tetragonal GaAg2BO4 in I-4, No. 82, -0.75% biaxial strain in the (001) plane by MACE-MPA-0+D3(BJ) (machine-learned potential) -> lowest optical phonon at the zone centre (negative if imaginary) 64.32 cm⁻¹
rhombohedral CuF3 in R-3c, No. 167, -1.2% biaxial strain in the (10-10) plane by DFT (PBEsol) -> lowest optical phonon at the zone centre (negative if imaginary) 93.15 cm⁻¹
rhombohedral Sn3GeSi10 in R3m, No. 160 by MACE-MPA-0 (machine-learned potential) -> lowest optical phonon at the zone centre (negative if imaginary) 36.22 cm⁻¹
orthorhombic Ta2O5 in Pmmn, No. 59, -3% uniaxial strain along [010] by r2SCAN meta-GGA -> lowest optical phonon at the zone centre (negative if imaginary) 24.07 cm⁻¹, mean lattice thermal conductivity at 300 K 9.735 W/(m K), mean lattice thermal conductivity at 300 K with a single isotope of each element 9.741 W/(m K); vs experimental value: Ta2O5 (phase not stated): thermal conductivity 0.12 W/(m K) (cross-plane, 0.5-2.0 um sputtered film on silicon)
orthorhombic Zn4S2SeTe in Amm2, No. 38 by HSE06 hybrid DFT -> lowest optical phonon at the zone centre (negative if imaginary) 51.46 cm⁻¹
hexagonal MoP, +1% biaxial strain in the (11-20) plane by HSE06 hybrid DFT -> lowest optical phonon at the zone centre (negative if imaginary) 408.2 cm⁻¹
K2NiF4-type MgRb2F4 in I4/mmm, No. 139, +3% uniaxial strain along [100] by vdW-DF3-opt2 -> lowest optical phonon at the zone centre (negative if imaginary) 80.67 cm⁻¹
tetragonal Ga3CuAs2Se2 in P-4m2, No. 115, at 1.5 GPa by DFT-LDA -> lowest optical phonon at the zone centre (negative if imaginary) 53.20 cm⁻¹
triclinic GaBr2I in P-1, No. 2, at 8 GPa by r2SCAN+D3(BJ) -> lowest optical phonon at the zone centre (negative if imaginary) 44.75 cm⁻¹
Mg3Hf2ZrPd6 in Immm by PET-OMAD-S (machine-learned potential) -> lowest optical phonon at the zone centre (negative if imaginary) 50.49 cm⁻¹
rhombohedral ordered Ge0.6Si0.4 in R-3m, No. 166 by DFT (PBEsol) -> lowest optical phonon at the zone centre (negative if imaginary) 50.92 cm⁻¹
monoclinic In2Br4ICl in Cm, No. 8 by MACE-MPA-0+D3(BJ) (machine-learned potential) -> lowest optical phonon at the zone centre (negative if imaginary) 45.78 cm⁻¹
ZnWO4 in P2/c, -2% uniaxial strain along [010] by HSE06 hybrid DFT -> lowest optical phonon at the zone centre (negative if imaginary) 87.77 cm⁻¹
ZrO2 in P42/nmc by DFT (PBEsol) -> lowest optical phonon at the zone centre (negative if imaginary) 114.7 cm⁻¹, mean electronic relative permittivity 5.588, long-wavelength refractive index (mean over directions) 2.364, birefringence (extraordinary less ordinary index) -0.130; vs experimental value: electronic permittivity 4.9 (tetragonal, average over directions); ZrO2 (baddeleyite, P21/c): size of the birefringence 0.07 (greatest minus least index); ZrO2 (tetragonal, P42/nmc): refractive index 2.05 (film, visible region, approximate)
orthorhombic RuTi2Si2 in Immm, No. 71 by DFT (PBEsol) -> lowest optical phonon at the zone centre (negative if imaginary) 148.1 cm⁻¹
Zn4NiAu in P4/mmm by HSE06 hybrid DFT -> lowest optical phonon at the zone centre (negative if imaginary) 73.92 cm⁻¹
monoclinic AuAsS2 in Pm, No. 6, on the lattice of AuPS2 by rev-vdW-DF2 -> lowest optical phonon at the zone centre (negative if imaginary) 60.32 cm⁻¹
hexagonal Ga3Ni2Sr in P6/mmm, No. 191 by PET-OMat-S (machine-learned potential) -> lowest optical phonon at the zone centre (negative if imaginary) 90.45 cm⁻¹
tetragonal ordered Mg0.8Zn0.2S in I-4m2, No. 119 by r2SCAN meta-GGA -> lowest optical phonon at the zone centre (negative if imaginary) 69.92 cm⁻¹
monoclinic Y4S4TeSe in C2/m, No. 12 by HSE06 hybrid DFT -> lowest optical phonon at the zone centre (negative if imaginary) 16.01 cm⁻¹
tetragonal Ni2SrSi2N in I4/mmm, No. 139, +3% uniaxial strain along [100] by MACE-MPA-0 (machine-learned potential) -> lowest optical phonon at the zone centre (negative if imaginary) 105.0 cm⁻¹
orthorhombic ordered In0.25Ga0.75As in Pmm2, No. 25 by HSE06 hybrid DFT -> lowest optical phonon at the zone centre (negative if imaginary) 60.26 cm⁻¹
tetragonal Na2Rb2SeTe in P4mm, No. 99, on the lattice of K2Na2SeTe by r2SCAN meta-GGA -> lowest optical phonon at the zone centre (negative if imaginary) 58.34 cm⁻¹, mean electronic relative permittivity 3.759, long-wavelength refractive index (mean over directions) 1.939, birefringence (extraordinary less ordinary index) -0.008
scheelite-type VYO4 by DFT (PBEsol) -> lowest optical phonon at the zone centre (negative if imaginary) 148.3 cm⁻¹, mean lattice thermal conductivity at 300 K 6.523 W/(m K), lattice thermal conductivity across the c axis at 300 K 6.949 W/(m K), lattice thermal conductivity along the c axis at 300 K 5.670 W/(m K), mean lattice thermal conductivity at 300 K with a single isotope of each element 6.526 W/(m K); vs experimental value: VYO4 (I41/amd): thermal conductivity 7 W/(m K) (single crystal, along a, undoped, approximate literature average), thermal conductivity 8.9 W/(m K) (in the basal plane, 295 K, quasi-one-dimensional flash method), thermal conductivity 12.1 W/(m K) (along c, 295 K, quasi-one-dimensional flash method)